First-principles data

PdCoO2 delafossite, uniaxial [1-100] strain of +0.75% by HSE06 -> calculated energy band gap 0.00 eV; vs experimental value: unstrained PdCoO2 (delafossite, R-3m): band gap = 0 eV (metallic, no gap)
rock salt AlN, biaxially strained by -3% in the (110) plane by r²SCAN -> calculated energy band gap 4.84 eV; vs experimental value: unstrained AlN (wurtzite, P63mc): band gap = 6.09 eV (single crystal, 10 K, spectroscopic ellipsometry and photoluminescence)
GaP (P42/mnm, no. 136) by HLE17 -> calculated energy band gap 1.90 eV; vs experimental value: GaP (sphalerite, F-43m): band gap = 2.24 eV (298 K)
Ga2Te5 (I4/m, no. 87) by HSE12 -> calculated energy band gap 1.85 eV; vs experimental value: Ga2Te5 (I4/m): smallest direct gap = 1.36 eV (film, optical absorption corrected for scattering)
Hf2Ti2CN3 (Pmm2, no. 25) by PBEsol -> calculated energy band gap 0.00 eV
La7YSe12 (C2, no. 5) by HSE06 -> calculated energy band gap 2.59 eV
Ti2SiC (P4/mmm, no. 123), uniaxial [100] strain of -0.5% by HSE06 -> calculated energy band gap 0.00 eV
CaAg4P2 (Cmmm, no. 65), +1.6% biaxial (001) strain at constant perpendicular cell length by r2SCAN+D3(BJ)-ATM -> calculated energy band gap 0.00 eV